Calculated properties

Ba2VCrO6 [P4/mmm] / LDA+U / density of states within about 0.2 eV of the Fermi level 0.269 states/eV per atom / spin polarisation near the Fermi level 99.97 % / largest spin moment on one atom 2.173 μB
PtSeTe, 2D sheet / PBE+D3(BJ) / density of states within about 0.2 eV of the Fermi level 0.307 states/eV per atom
CdPbSeTe [P3m1], at the lattice parameters of CdHgSeTe / PBE / density of states within about 0.2 eV of the Fermi level 0.054 states/eV per atom
BN [P-6m2] / non-SCC DFTB (tight binding) / density of states within about 0.2 eV of the Fermi level 0.304 states/eV per atom / mean Fermi velocity 4.008 10⁵ m/s / energy relative to the wurtzite structure 2426 meV/atom
Ni / PBE / density of states within about 0.2 eV of the Fermi level 1.602 states/eV per atom / mean Fermi velocity 2.916 10⁵ m/s / spin polarisation near the Fermi level -78.65 % / largest spin moment on one atom 0.646 μB; vs observed: ordered moment 0.62 μB (for Ni, neutron scattering)
WHfCAl [R3m], at the lattice parameters of WTiCAl / optB86b-vdW / density of states within about 0.2 eV of the Fermi level 0.476 states/eV per atom / mean Fermi velocity 3.885 10⁵ m/s
GeSi3C3Sn [P3m1], at 9 gigapascals / r2SCAN / density of states within about 0.2 eV of the Fermi level 0.139 states/eV per atom
Hf2Zr2Si3Ge [Pm], (001) in-plane biaxial strain of -1.2% / SCAN / density of states within about 0.2 eV of the Fermi level 0.246 states/eV per atom
TiTaNbC3 [I4mm], (001) in-plane biaxial strain of +0.8% / MS2 / density of states within about 0.2 eV of the Fermi level 0.326 states/eV per atom
ZrTiSi2 [P-6m2] / LDA / density of states within about 0.2 eV of the Fermi level 0.211 states/eV per atom
Al4C2Ge [R3m] / LDA / density of states within about 0.2 eV of the Fermi level 0.268 states/eV per atom
TiSeTe, sheet, on the lattice of MoSeTe / r2SCAN / density of states within about 0.2 eV of the Fermi level 0.647 states/eV per atom
AlNi [R-3m] / PBEsol / density of states within about 0.2 eV of the Fermi level 0.389 states/eV per atom / mean Fermi velocity 6.460 10⁵ m/s
ZrMoS4 [P-6m2] / LDA (VWN) (remark: doubtful) / density of states within about 0.2 eV of the Fermi level 0.197 states/eV per atom
HfTiC2 [R-3m], (0001) in-plane biaxial strain of -2.25% / r2SCAN / density of states within about 0.2 eV of the Fermi level 0.127 states/eV per atom / mean in-plane stress, positive in tension -13.75 GPa
WC-type NbN, +3% axial strain along [1-100] at fixed cross-section / PBEsol / density of states within about 0.2 eV of the Fermi level 0.121 states/eV per atom / energy relative to the unstrained cell 16.84 meV/atom / uniaxial stress, positive in tension 16.78 GPa